First-principles data

* HfTi2O (space group Cmmm): r2SCAN room-temperature resistivity 23.0 μΩ cm
* orthorhombic BaIn (space group Cmcm): r2SCAN room-temperature resistivity 67.0 μΩ cm
* orthorhombic La2Mg4RuAg (space group Amm2): r2SCAN room-temperature resistivity 57.0 μΩ cm
* A15 Nb3Sb: PBEsol + SOC room-temperature resistivity 65.0 μΩ cm; vs observed: resistivity = 72 μΩ cm (single crystal, 300 K, four-probe ac)
* δ-Ni2Al3 (space group P-3m1): r2SCAN room-temperature resistivity 5.0 μΩ cm
* trigonal Y2PdPt3Al2 (space group P3m1): r2SCAN room-temperature resistivity 19.0 μΩ cm
* Nb3S4 (space group P63/m): r2SCAN room-temperature resistivity 390.0 μΩ cm
* tetragonal PrAgSb2 (space group P4/nmm): r2SCAN room-temperature resistivity 24.0 μΩ cm
* CaRh2B2 (space group Fddd): r2SCAN room-temperature resistivity 39.0 μΩ cm
* Sc3Rh5B2 (space group P4/mbm): r2SCAN room-temperature resistivity 17.0 μΩ cm
* YMg2ZrAu4 (space group P4/mmm): r2SCAN room-temperature resistivity 25.0 μΩ cm
* Zr3Al4C6 (space group R-3m): r2SCAN room-temperature resistivity 36.0 μΩ cm
* hexagonal ditungsten nitride (W2N) (space group P63/mmc): r2SCAN room-temperature resistivity 22.0 μΩ cm; vs observed: W2N (β, Fm-3m): resistivity = 71 μΩ cm (298 K)
* ZrPd2Pt5 (space group I4/mmm): PBEsol + SOC room-temperature resistivity 38.0 μΩ cm
* hexagonal Ta5Al3C (space group P63/mcm): r2SCAN room-temperature resistivity 47.0 μΩ cm
* orthorhombic YNiAl4 (space group Cmcm): r2SCAN room-temperature resistivity 18.0 μΩ cm